DFT results

r2SCAN+D3(BJ) gives Cd1 I3 Li1 (space group #12) a unit cell dimension a of 14.49 Å, a lattice constant b of 4.300 Å, a c lattice constant of 11.85 Å, a volumetric mass density of 4.509 g/cm3, a mean nearest-neighbour (NN) spacing of 2.808 Å and a conventional-cell β of 93.96 deg.

r2SCAN gives Mo1 Pt4 (space group #87) a unit cell dimension a of 6.242 Å, a c lattice constant of 3.909 Å, a volumetric mass density of 19.10 g/cm3, a mean nearest-neighbour (NN) spacing of 2.746 Å, a shortest Mo–neighbor distance in the first coordination shell of 2.760 Å and a largest Mo–ligand distance in the first coordination shell of 2.792 Å.

HSE06 gives Al1 La1 Se1 Te1 (space group #6) (ε_[010] = -2.25%, uniaxial) a unit cell dimension a of 4.413 Å, a lattice constant b of 12.61 Å, a c lattice constant of 6.157 Å, a volumetric mass density of 5.765 g/cm3, a mean nearest-neighbour (NN) spacing of 2.720 Å and a shortest Se–neighbor distance in the first coordination shell of 2.473 Å.

r2SCAN gives Fe1 O6 Sc3 (space group #148) (remark: not the ground state) a unit cell dimension a of 8.810 Å, a c lattice constant of 10.27 Å, a volumetric mass density of 4.138 g/cm3 and a mean nearest-neighbour (NN) spacing of 2.026 Å.

r2SCAN predicts that In5 P3 Sb2 (space group #44) has a unit cell dimension a of 4.355 Å, a lattice constant b of 21.88 Å, a c lattice constant of 6.129 Å, a volumetric mass density of 5.178 g/cm3, a mean nearest-neighbour (NN) spacing of 2.608 Å and a shortest In–neighbor distance in the first coordination shell of 2.552 Å.

r2SCAN predicts that Al2 Ir1 (space group #225) (ε_[111] = -1%, uniaxial) has a unit cell dimension a of 5.845 Å, a volumetric mass density of 8.191 g/cm3, a mean nearest-neighbour (NN) spacing of 2.521 Å, a shortest Al–neighbor distance in the first coordination shell of 2.521 Å, a largest Al–ligand distance in the first coordination shell of 2.534 Å and a mean transverse normal strain of 0.344 %.

r2SCAN predicts that Ti1 V2 W1 (space group #71) (-2% isotropic strain within the (100) plane) has a unit cell dimension a of 3.158 Å, a lattice constant b of 4.338 Å, a c lattice constant of 8.460 Å, a volumetric mass density of 9.558 g/cm3, a mean nearest-neighbour (NN) spacing of 2.594 Å and a shortest Ti–neighbor distance in the first coordination shell of 2.683 Å.

r2SCAN predicts that Cs1 F1 I1 (space group #139) has a unit cell dimension a of 4.396 Å, a c lattice constant of 21.38 Å, a volumetric mass density of 4.482 g/cm3 and a mean nearest-neighbour (NN) spacing of 2.719 Å.

r2SCAN gives Be4Mg2SeTe5 (space group Cm) (at 2 GPa) a unit cell dimension a of 13.57 Å, a lattice constant b of 4.064 Å, a c lattice constant of 11.69 Å, a volumetric mass density of 4.585 g/cm3, a mean nearest-neighbour (NN) spacing of 2.412 Å and a shortest Te–neighbor distance in the first coordination shell of 2.384 Å.

r2SCAN gives Ru4NiCu3Al8 (space group Amm2) (-1% biaxial strain in the (010) plane) a unit cell dimension a of 2.972 Å, a lattice constant b of 5.896 Å, a c lattice constant of 23.44 Å, a volumetric mass density of 7.030 g/cm3, a mean nearest-neighbour (NN) spacing of 2.528 Å and a shortest Ru–neighbor distance in the first coordination shell of 2.505 Å.

r2SCAN predicts that Cd1 Cu2 Ge1 S2 Te2 (space group #40) (+2.4% isotropic strain within the (100) plane) has a unit cell dimension a of 7.885 Å, a lattice constant b of 8.515 Å, a c lattice constant of 11.79 Å, a volumetric mass density of 5.296 g/cm3, a mean nearest-neighbour (NN) spacing of 2.447 Å and a shortest Ge–neighbor distance in the first coordination shell of 2.343 Å.

PBEsol predicts that Mg1 Mn1 Sn1 (space group #129) (FM state) has a unit cell dimension a of 4.092 Å, a c lattice constant of 6.687 Å, a volumetric mass density of 5.871 g/cm3 and a mean nearest-neighbour (NN) spacing of 2.739 Å.

HSE06 gives As1 N2 P1 Sr4 Zn2 (space group #6) a unit cell dimension a of 6.883 Å, a lattice constant b of 3.989 Å, a c lattice constant of 8.544 Å, a volumetric mass density of 4.577 g/cm3, a mean nearest-neighbour (NN) spacing of 2.279 Å and a conventional-cell β of 107.9 deg.

r2SCAN gives Hf1 Ir1 O6 Sr2 (space group #12) (pressure: 10 GPa) a unit cell dimension a of 9.672 Å, a lattice constant b of 5.556 Å, a c lattice constant of 5.658 Å, a volumetric mass density of 8.630 g/cm3, a mean nearest-neighbour (NN) spacing of 2.086 Å and a mean distance d_avg of the 6 nearest atoms from the Ir site of 1.979 Å.

HSE06+D3 predicts that C₂₆H₁₀F₂N₄S₂ (space group #2) (pressure: 3 GPa) has a unit cell dimension a of 6.673 Å, a lattice constant b of 7.513 Å, a c lattice constant of 8.767 Å, a volumetric mass density of 1.843 g/cm3, a mean nearest-neighbour (NN) spacing of 1.215 Å and a shortest H–neighbor distance in the first coordination shell of 1.075 Å. Experimentally, C26H10F2N4S2 (P-1) has a = 7.161, b = 7.949, c = 9.108 Å (on the paper's own axes).

r2SCAN gives PdAuCu3 (space group C2/c) a unit cell dimension a of 4.480 Å, a lattice constant b of 13.73 Å, a c lattice constant of 4.483 Å, a volumetric mass density of 12.23 g/cm3, a mean nearest-neighbour (NN) spacing of 2.606 Å and a conventional-cell β of 103.4 deg.

HSE06+D3 predicts that S4 Se4 Ti1 Zr3 (space group #156) (ε_[11̄00] = -0.5%, uniaxial) has a unit cell dimension a of 7.289 Å, a c lattice constant of 6.117 Å, a volumetric mass density of 4.504 g/cm3, a mean nearest-neighbour (NN) spacing of 2.525 Å, a shortest S–neighbor distance in the first coordination shell of 2.448 Å and a largest S–ligand distance in the first coordination shell of 2.540 Å.

r2SCAN predicts that Ba1 Pb3 (space group #166) (-0.8% isotropic strain within the (0001) plane) has a unit cell dimension a of 7.363 Å, a c lattice constant of 25.93 Å, a volumetric mass density of 9.319 g/cm3, a mean nearest-neighbour (NN) spacing of 3.379 Å, a shortest Pb–neighbor distance in the first coordination shell of 3.183 Å and a largest Pb–ligand distance in the first coordination shell of 4.180 Å. Measurements on unstrained Ba1 Pb3 (Mg3In type, R-3m) find a density of 9.62 g/cm³ (single crystal, X-ray density, single-crystal X-ray diffraction). Measurements on unstrained Ba1 Pb3 (hR36, R-3m) find a = 7.298, c = 25.765 Å.

r2SCAN gives Hf2 O8 Pb2 Zr1 (space group #12) a unit cell dimension a of 12.38 Å, a lattice constant b of 6.406 Å, a c lattice constant of 5.530 Å, a volumetric mass density of 7.995 g/cm3, a mean nearest-neighbour (NN) spacing of 2.115 Å and a conventional-cell β of 110.2 deg.

HSE06+D3 gives C₈H₁₀N₂O₆ (space group #1) a unit cell dimension a of 4.847 Å, a lattice constant b of 5.322 Å, a c lattice constant of 9.523 Å, a volumetric mass density of 1.610 g/cm3, a mean nearest-neighbour (NN) spacing of 1.100 Å and a shortest C–neighbor distance in the first coordination shell of 1.080 Å. Experiment gives it a = 4.918, b = 5.49, c = 9.532 Å (293 K, X-ray diffraction, on the paper's own axes).

r2SCAN+D3(BJ) gives MgIn2S4 (space group P63mc) (+0.5% uniaxial strain along [1-100]) a unit cell dimension a of 3.983 Å, a c lattice constant of 23.85 Å, a volumetric mass density of 3.886 g/cm3, a mean nearest-neighbour (NN) spacing of 2.475 Å, a shortest Mg–neighbor distance in the first coordination shell of 2.367 Å and a largest Mg–ligand distance in the first coordination shell of 2.603 Å. In the lab, unstrained MgIn2S4 (spinel, Fd-3m) shows a density of 4.132 g/cm³ (X-ray density).

HSE06 gives wurtzite BeSe (space group P63mc) a unit cell dimension a of 3.627 Å, a c lattice constant of 5.980 Å, a volumetric mass density of 4.288 g/cm3 and a mean nearest-neighbour (NN) spacing of 2.226 Å. When BeSe (sphalerite, F-43m) is measured, the density is 4.315 g/cm³.

r2SCAN gives Ag1 Ge1 Pd2 Si2 Y3 (space group #38) (ε_[100] = +2%, uniaxial) a unit cell dimension a of 4.232 Å, a lattice constant b of 11.83 Å, a c lattice constant of 6.983 Å, a volumetric mass density of 6.803 g/cm3, a mean nearest-neighbour (NN) spacing of 2.709 Å and a shortest Ag–neighbor distance in the first coordination shell of 2.723 Å.

r2SCAN gives Pd4CuIn5 (space group P3m1) a unit cell dimension a of 3.228 Å, a c lattice constant of 20.72 Å, a volumetric mass density of 9.443 g/cm3, a mean nearest-neighbour (NN) spacing of 2.719 Å, a shortest In–neighbor distance in the first coordination shell of 2.698 Å and a largest In–ligand distance in the first coordination shell of 2.782 Å.

r2SCAN gives Cu1 F1 Se1 Sr1 (space group #129) (-1.5% isotropic strain within the (001) plane) a unit cell dimension a of 3.993 Å, a c lattice constant of 9.004 Å, a volumetric mass density of 5.763 g/cm3, a mean nearest-neighbour (NN) spacing of 2.488 Å, a shortest Cu–neighbor distance in the first coordination shell of 2.507 Å and a largest Cu–ligand distance in the first coordination shell of 2.507 Å. In experiments on unstrained Cu1 F1 Se1 Sr1 (P4/nmm), a = 4.063, c = 8.842 Å (diffraction).

r2SCAN+D3(BJ) predicts that Se2 V1 (space group #160) (pressure: 0.5 GPa) has a unit cell dimension a of 3.324 Å, a c lattice constant of 18.84 Å, a volumetric mass density of 5.771 g/cm3 and a mean nearest-neighbour (NN) spacing of 2.486 Å.

PBEsol predicts that Ga1 Mn1 Ni1 Pd1 (space group #119) (+1% isotropic strain within the (001) plane) has a unit cell dimension a of 3.853 Å, a c lattice constant of 6.992 Å, a volumetric mass density of 9.270 g/cm3, a mean nearest-neighbour (NN) spacing of 2.601 Å, a shortest Ga–neighbor distance in the first coordination shell of 2.601 Å and a largest Ga–ligand distance in the first coordination shell of 2.725 Å.

r2SCAN gives Ba1 Co2 O5 Y1 (space group #123) (ferromagnetic (001) planes stacked antiferromagnetically) a unit cell dimension a of 3.842 Å, a c lattice constant of 7.570 Å, a volumetric mass density of 6.302 g/cm3 and a mean nearest-neighbour (NN) spacing of 2.093 Å. As measured, Ba1 Co2 O5 Y1 (P4/mmm) has a = 3.891, c = 7.499 Å (diffraction).

HSE06 gives As4 Cd1 Ge2 Zn1 (space group #82) a unit cell dimension a of 5.834 Å, a c lattice constant of 11.29 Å, a volumetric mass density of 5.382 g/cm3, a mean nearest-neighbour (NN) spacing of 2.469 Å, a shortest Cd–neighbor distance in the first coordination shell of 2.622 Å and a largest Cd–ligand distance in the first coordination shell of 2.622 Å.

HSE06+D3 gives Al1 Ga3 Se3 Te1 (space group #156) (+1.5% isotropic strain within the (0001) plane) a unit cell dimension a of 3.895 Å, a c lattice constant of 33.09 Å, a volumetric mass density of 4.589 g/cm3, a mean nearest-neighbour (NN) spacing of 2.500 Å, a shortest Al–neighbor distance in the first coordination shell of 2.486 Å and a largest Al–ligand distance in the first coordination shell of 2.617 Å.

r2SCAN predicts that Ag7Pb (space group Fm-3m) has a unit cell dimension a of 8.410 Å, a volumetric mass density of 10.74 g/cm3 and a mean nearest-neighbour (NN) spacing of 2.973 Å.

r2SCAN predicts that Ga1 In2 Mg1 (space group #119) has a unit cell dimension a of 4.419 Å, a c lattice constant of 9.125 Å, a volumetric mass density of 6.031 g/cm3 and a mean nearest-neighbour (NN) spacing of 3.125 Å.